Simulation summary

TiAl in P4/mmm, on the lattice of MnAl by RPBE → density of states within about 0.2 eV of the Fermi level 0.793 states/eV per atom, mean Fermi velocity 4.033 10⁵ m/s
FeAs in Fm3̄m, #225 by GGA-PBE (remark: not the ground state) → density of states within about 0.2 eV of the Fermi level 1.513 states/eV per atom, mean Fermi velocity 2.925 10⁵ m/s, spin polarisation near the Fermi level -63.34 %, largest spin moment on one atom 2.123 μB [measured: FeAs (MnP type, Pnma): ordered moment = 0.5 μB (for Fe, double-helical magnetic order)]
TaNb2P3 in Cm by LAK → density of states within about 0.2 eV of the Fermi level 0.156 states/eV per atom
MnCuAl2 in P4/mmm by GGA-PBEsol → density of states within about 0.2 eV of the Fermi level 0.419 states/eV per atom, mean Fermi velocity 4.522 10⁵ m/s, spin polarisation near the Fermi level -2.49 %, largest spin moment on one atom 2.219 μB
Sr2CrReO6 in Fm-3m by GGA-PBE (remark: doubtful) → density of states within about 0.2 eV of the Fermi level 0.254 states/eV per atom, spin polarisation near the Fermi level -99.95 %, largest spin moment on one atom 2.330 μB
FeNi in R3̄m, #166 by LAK → density of states within about 0.2 eV of the Fermi level 0.915 states/eV per atom, mean Fermi velocity 3.685 10⁵ m/s, spin polarisation near the Fermi level -73.34 %, largest spin moment on one atom 2.966 μB [measured: Fe0.5Ni0.5 (alloy, Fm-3m): ordered moment = 2.54 μB (single crystal, for Fe, 300 K, disordered, neutron scattering)]
δ′-NbN in P63/mmc, +1% biaxial strain in the (0001) plane by rSCAN → density of states within about 0.2 eV of the Fermi level 0.201 states/eV per atom, mean Fermi velocity 4.472 10⁵ m/s, energy relative to the unstrained cell 4.672 meV/atom, mean in-plane stress, positive in tension 7.036 GPa
AuAg3In3Ga in Amm2, -1% biaxial strain in the (010) plane by PW91 → density of states within about 0.2 eV of the Fermi level 0.325 states/eV per atom
CoNiO₂ in R3̄m, #166, under biaxial strain of +2.25% in the (0001) plane by GGA-PBEsol (remark: doubtful) → density of states within about 0.2 eV of the Fermi level 0.434 states/eV per atom, mean Fermi velocity 2.349 10⁵ m/s
CaF2-type Al₂Pt by r²SCAN → density of states within about 0.2 eV of the Fermi level 0.377 states/eV per atom, mean Fermi velocity 10.42 10⁵ m/s
Fe₂RuBiO₆ in R3, #146 by GGA-PBE → density of states within about 0.2 eV of the Fermi level 0.521 states/eV per atom, spin polarisation near the Fermi level -52.98 %, largest spin moment on one atom 3.385 μB
fcc Ni by GGA-PBE → density of states within about 0.2 eV of the Fermi level 1.700 states/eV per atom, mean Fermi velocity 2.838 10⁵ m/s, spin polarisation near the Fermi level -79.87 %, largest spin moment on one atom 0.709 μB [measured: ordered moment = 0.62 μB (for Ni, neutron scattering)]